Fe5Ni [No. 65] | DFT-r2SCAN | heat of formation -0.05 eV per atom
Ba7Ir6O19 [C2/m] | DFT-r2SCAN | mean atomic volume 14.5 Å³ per atom [measured: volume = 14.58 Å³/atom (diffraction)]
antiperovskite Ti3InN, (100)-oriented surface | DFT-r2SCAN (remark: on the Ti2N side of (100), nearest to Ti) | r2SCAN H2O* dissociation barrier 0.31 eV | TS energy for H2O bond scission calculated with the r2SCAN meta-GGA -0.342 eV
MgSc2S4 thiospinel, neutral sulfur-site vacancy (VS), S-rich | DFT-r2SCAN | ΔEf 4.64 eV